Simulation summary

WC run on ordered W0.25Mo0.75N (space group P6_3mc, No. 186), (0001) in-plane biaxial strain of -2% finished: N(E) within ~0.4 eV of EF = 0.407 states/eV per atom
r2SCAN+D3(BJ) run on Cu2HgSiTe4 (space group Aem2, No. 39) finished: orientationally averaged effective hole mass (harmonic average) = 0.147 mₑ
PBE run on B2 thallium bromide finished: effective mass of electrons = 0.18 mₑ [experimental value: electron mass = 0.5 m_e (cubic, polaron)]
revTPSS run on Ti2Fe3Ga (space group P6_3/mmc, No. 194), with the lattice vectors of Zr2Fe3Ga (remark: doubtful) finished: N(E) within ~0.4 eV of EF = 0.769 states/eV per atom, spin polarization P close to the Fermi level = -7.51 %, maximum site-projected spin moment = 1.988 μB
r2SCAN run on In6Se5S, sheet, +2% uniaxial strain along a shortest lattice vector finished: CBM depth below vacuum = 4.41 eV
PBEsol run on GaAl3PAs3 (space group Pm), on the lattice of InAl3PAs3 finished: mean NN distance = 2.456 Å, average distance from the Ga site to its 4 nearest neighbors = 2.488 Å
PBE run on Al4MgZnO8 (space group F-43m), +1% biaxial strain in the (111) plane finished: average volume per atom = 9.9 Å^3/atom
PET-OMAD-S (machine-learned potential) run on 3C-silicon carbide (space group F-43m, No. 216), (111) in-plane biaxial strain of +1% finished: average volume per atom = 10.5 Å^3/atom [experimental value: unstrained SiC (F-43m): volume = 10.35 Å³/atom (diffraction)]
AM05 run on PtPdGe2 (space group Pmn2_1, No. 31), +1% axial strain in the [100] direction finished: calculated bandgap energy = 0.00 eV
PBEsol run on ordered Hf0.5Zr0.5MoO4 (space group C222, No. 21) finished: formation energy from the elements = -2.65 eV/atom
PBE run on FeIr6Pd (space group P4/mmm) finished: theoretical density = 19.12 g/cm3, mean NN distance = 2.691 Å, unit-cell parameter a = 3.857 Å, lattice parameter c = 7.678 Å, average distance from the Pd site to its 12 nearest neighbors = 2.752 Å
GFN1-xTB (tight binding) run on ordered PbS0.25Se0.75 (space group P4/mmm, No. 123), -4.5% axial strain in the [001] direction (remark: without LO-TO splitting) finished: highest optical phonon frequency at Γ = 288 cm-1
PBE+U run on Bi2MnNiO6 (space group P2_1/c, No. 14) finished: maximum site-projected spin moment = 3.230 μB
PBE run on MgCo5O6 (space group P3m1, No. 156), at 8 GPa finished: average volume per atom = 11.2 Å^3/atom
PBEsol run on ordered InTe0.5S0.5 (space group Ima2, No. 46), (001) in-plane biaxial strain of +1.2% finished: unit-cell parameter a = 6.822 Å, cell parameter along the b axis = 8.225 Å, lattice parameter c = 8.027 Å, theoretical density = 5.741 g/cm3, mean NN distance = 2.803 Å, smallest first-neighbour distance of tellurium = 2.824 Å
HSE06 run on BaGaGeH (space group P3m1, No. 156) finished: calculated bandgap energy = 0.94 eV